Simulation summary

According to GFN1-xTB (tight binding), In3Ga2AlN6 (P3m1) (+3% uniaxial strain along [11-20], other dimensions held) has an energy relative to the unstrained cell of 5.236 meV/atom and a uniaxial stress, positive in tension of 3.775 GPa.
According to HSE06@PBE, Ga2AlN3 (P6_3mc) has a theoretical band gap of 3.6 eV. As measured, Ga2AlN3 (alloy, P63mc) has a band gap of 4.09 eV (film, photoluminescence peak).
At the rVV10 level, NiAl2 (P-3m1) (remark: doubtful: differences from other cells or methods may come from unequal k-meshes, smearings or other settings; without LO-TO splitting) shows a highest zone-center phonon of 356 cm-1.
At the PBE0@PBE level, AlTaO4 (I-4m2) (-1% biaxial strain in the (001) plane) shows a theoretical band gap of 4.8 eV.
According to PBE, Nb4V2Si5 (Ibam) has a lattice constant a of 7.887 Å, a lattice constant b of 16.49 Å and a lattice constant c of 5.022 Å.
According to mBJ, ScGaSi2O7 (C2) has a hole mass (harmonic mean over directions) of 2.721 m_e.
At the PBE level, SnSi5Ge6 (P-4m2) shows an electron effective mass of 0.30 m_e.
According to r2SCAN, Cu2PtWO6 (R-3) (remark: doubtful: the gap is so narrow that the bands may be crossed or inverted) has a theoretical band gap of 0.1 eV.